- ReAgO4 (I41cd, No. 110): MACE-MPA-0+D3(BJ) (machine-learned potential) volume 17.7 Å³ per atom [experiment: ReAgO4 (I41/a): volume = 14.18 Å³/atom (297 K, diffraction)]
- AgBC4PN3 (R3m, No. 160), ε_[11-20] = +2.4%, uniaxial: vdW-DF3-opt1 (remark: doubtful) average electron effective mass 3.26 mₑ